Calculated properties

| formula | space group | system | experiment | theory | remark | ω_max(Γ) [cm-1] |
|---|---|---|---|---|---|---|
| aluminium diboride (AlB2) | P6/mmm, no. 191 | uniaxially strained by +2.4% along [11-20] | unstrained AlB2 (hexagonal AlB2-type, P6/mmm): highest zone-centre phonon 980 cm⁻¹ (Raman scattering) | PBEsol | doubtful; without LO-TO splitting | 971 |
| NaAgTe | F-43m, no. 216 | - | - | PBEsol | without LO-TO splitting | 187 |
| La3ScS6 | P3m1, no. 156 | - | - | PET-OMAD-S+D3(BJ) (machine-learned potential) | without LO-TO splitting | 335 |
| GeSi5C2 | P3m1 | - | - | HSE06 | without LO-TO splitting | 745 |
| Mg3Cu2Pb | P4/mmm, no. 123 | - | - | PET-OMAD-S (machine-learned potential) | without LO-TO splitting | 275 |
| TiAu2 | I4/mmm, no. 139 | - | - | MACE-MPA-0 (machine-learned potential) | without LO-TO splitting | 201 |
| Cs2SrZn2S4 | C2/m, no. 12 | - | - | SevenNet-l3i5 (machine-learned potential) | without LO-TO splitting | 300 |
| ScNi4Au | F-43m, no. 216 | uniaxial ε_[111] = +3.6%, ε_⊥ = 0 | - | PET-MAD-S 1.6 (machine-learned potential) | without LO-TO splitting | 344 |
| ordered Ta0.5Nb1.5CP | P3m1, no. 156 | - | - | r2SCAN | without LO-TO splitting | 611 |
| ordered Ge0.125Si0.875 | Cm, no. 8 | biaxial ε_∥ = -1.6%, (001) plane | - | PBEsol | without LO-TO splitting | 515 |
| CaZn4Se4Te | Imm2, no. 44 | - | - | r2SCAN | without LO-TO splitting | 278 |
| TaVSi2P2 | P4mm, no. 99 | constrained to the TaVSi2As2 lattice | - | r2SCAN | without LO-TO splitting | 443 |
| LiKSO4 | I-4, no. 82 | - | - | MACE-MPA-0 (machine-learned potential) | without LO-TO splitting | 1056 |
| SrNiRuGe2 | I-4m2, no. 119 | (001) in-plane biaxial strain of +3%, no out-of-plane cell relaxation | - | r2SCAN | without LO-TO splitting | 258 |
| W8NbMo | P-1, no. 2 | biaxial ε_∥ = -1.5%, (001) plane | - | PET-OMAD-S (machine-learned potential) | without LO-TO splitting | 253 |
| In4BiSb3 | P-43m, no. 215 | uniaxially strained by +2.4% along [001] | - | PBEsol | without LO-TO splitting | 166 |